First-principles data

When PtCoMo2 (I4/mmm) is calculated with PET-OMat-S (machine-learned potential), the arithmetic mean of the Voigt and Reuss shear moduli is 112.3 GPa, the aggregate Young's modulus Y (VRH) is 293.0 GPa, the second-order elastic constant C11 is 323.8 GPa, the second-order elastic constant C12 is 239.1 GPa, the second-order elastic constant C13 is 182.2 GPa and the second-order elastic constant C33 is 390.2 GPa. When YCaS2 (P4/mmm) is calculated with HSE06, the calculated energy band gap is 0.0 eV. When In6ZrHf (P4/nmm) (superlattice with a 2 + 2 repeat) is calculated with r2SCAN, the cell volume per atom is 22 Å3/atom. When AlPtW (P4/nmm) is calculated with MN15-L, the DOS within ~0.4 eV of EF is 0.421 states/eV per atom. We ran PBEsol on W3Mo3Ta2 (Pmmm) (superlattice with a 1 + 1 repeat) and found that its E_f is -0.1 eV atom⁻¹. We ran Stillinger-Weber (force field) on Zn2TeSe (I-42d) and found that its second-order elastic constant C44 is 38.57 GPa, its maximum phonon frequency at Γ (simulation cell) is 317.8 cm^-1, its νH is 0.312, its longitudinal wave velocity of the polycrystalline aggregate is 4.630 km/s, its transverse sound velocity vt of the polycrystalline aggregate is 2.418 km/s and its θD from the mean sound velocity is 273.2 K. When ZnHg5S2Te4 (P3m1) is calculated with B3LYP, the calculated energy band gap is 0.4 eV. When 1T-VSeS (P3m1) (superlattice with a 1 + 1 repeat) is calculated with LDA, the DOS within ~0.4 eV of EF is 0.672 states/eV per atom. We ran r2SCAN on AgAl (P-3m1) (superlattice with a 4 + 4 repeat) and found that its mass per unit volume is 6.738 g/cm^3, its mean nearest-neighbour distance is 2.820 Å, its a is 2.867 Å, its c is 18.68 Å, its average distance from Al to its 12 nearest neighbors is 2.849 Å and its average distance from Ag to its 12 nearest neighbors is 2.880 Å. We ran r2SCAN on Sc4Mn2Fe2Si3Ge (Pm) (4 + 4 superlattice) and found that its mass per unit volume is 4.722 g/cm^3, its mean nearest-neighbour distance is 2.568 Å, its a is 7.702 Å, its cell parameter along the b axis is 3.805 Å, its c is 13.40 Å and its angle between the a and c axes of the conventional cell is 90.49 degrees. We ran PBEsol on CeZrS4 (P4/nmm) (2 + 2 superlattice) and found that its E_f is -1.6 eV atom⁻¹. We ran Stillinger-Weber (force field) on HgCdSe2 (P-4m2) (superlattice with a 1 + 1 repeat) and found that its cell volume per atom is 28 Å3/atom. We ran HISS on GaAlNi2Pd2Pt2 (Pmmm) (superlattice with a 1 + 1 repeat) and found that its magnetization M is 0.2 μB/atom. We ran SevenNet-l3i5 (machine-learned potential) on Co8N (Fm-3m) and found that its E_f is 0.0 eV atom⁻¹. When NbTaK2O6 (R3m) (superlattice with a 1 + 1 repeat) is calculated with PBEsol (remark: doubtful: two programs disagree under PBEsol), the median optical excitation energy is 5.659 eV. When Sn2Ge2SPoTe2 (Cmm2) (superlattice with a 2 + 2 repeat) is calculated with r2SCAN, the E_f is -0.1 eV atom⁻¹. We ran r2SCAN on A15 AuTa3 and found that its cell volume per atom is 18 Å3/atom. Experimentally, AuTa3 (Pm-3n) has a volume of 17.78 Å³/atom (diffraction). When Pd2Lu2Li2SiGe (R3m) (superlattice with a 2 + 2 repeat) is calculated with r2SCAN, the reciprocal of the direction-averaged inverse hole effective mass is 0.211 m₀. When zirconium(IV) selenide (ZrSe2) (R3m) is calculated with TM, the DOS within ~0.4 eV of EF is 0.520 states/eV per atom. We ran CAM-B3LYP on BeMgCa2Sb2H2 (P3m1) (superlattice with a 2 + 2 repeat) and found that its calculated energy band gap is 3.9 eV. We ran PET-OMat-S (machine-learned potential) on MnRb2Br2Cl2 (I4/mmm) (superlattice with a 1 + 1 repeat) (remark: not the ground state) and found that its bulk modulus K is 17 GPa. When L12 Rh3V is calculated with r2SCAN+rVV10, the DOS within ~0.4 eV of EF is 0.677 states/eV per atom. When ZnMgSbN3 (Cm) (superlattice with a 1 + 1 repeat) is calculated with HSE06, the cell volume per atom is 13 Å3/atom. When GaAlFe2Mn4 (Pmmm) (superlattice with a 2 + 2 repeat) is calculated with PBEsol, the mass per unit volume is 7.679 g/cm^3, the mean nearest-neighbour distance is 2.475 Å, the a is 3.110 Å, the cell parameter along the b axis is 3.858 Å, the c is 15.43 Å and the average distance from Ga to its 12 nearest neighbors is 2.561 Å. When PtSiGe (P4/nmm) (superlattice with a 1 + 1 repeat) is calculated with PBEsol, the cell volume per atom is 17 Å3/atom. When germanium(IV) selenide (GeSe2) (I-42d) is calculated with DD-PBE0, the lowest photon energy hν with α ≥ 10 μm⁻¹ is 2.925 eV, the reflectance (589 nm) is 23.60 %, the index of refraction n for 589 nm light is 2.889, the absorption index k at 589 nm is 0.000, the index of refraction n for 193 nm light is 1.840 and the absorption index k at 193 nm is 1.873. As measured, GeSe2 (phase not stated) has a refractive index of 2.65 (at 589 nm, least principal value). We ran MACE-MPA-0 (machine-learned potential) on CdTiGa2 (P4/mmm) and found that its cell volume per atom is 17 Å3/atom. We ran LDA on AlPtMg (P63/mmc) and found that its DOS within ~0.4 eV of EF is 0.305 states/eV per atom. When RuPd (P-3m1) (superlattice with a 4 + 4 repeat) is calculated with PBEsol, the DOS within ~0.4 eV of EF is 1.221 states/eV per atom. We ran revTPSS on Cu2C2N2SeS (Pm) (superlattice with a 1 + 1 repeat) and found that its reciprocal of the direction-averaged inverse hole effective mass is 0.652 m₀. We ran mTASK on AgCuNb10 (Cmmm) (superlattice with a 1 + 1 repeat) and found that its DOS within ~0.4 eV of EF is 0.884 states/eV per atom. We ran PBEsol on hexagonal tantalum diboride and found that its second-order elastic constant C33 is 488.0 GPa, its second-order elastic constant C44 is 231.7 GPa, its νH is 0.224, its longitudinal wave velocity of the polycrystalline aggregate is 6.988 km/s, its transverse sound velocity vt of the polycrystalline aggregate is 4.166 km/s and its θD from the mean sound velocity is 659.4 K. In the lab, it shows a Debye temperature of 452 K (calorimetric, low temperature, acoustic modes only convention, low-temperature heat capacity).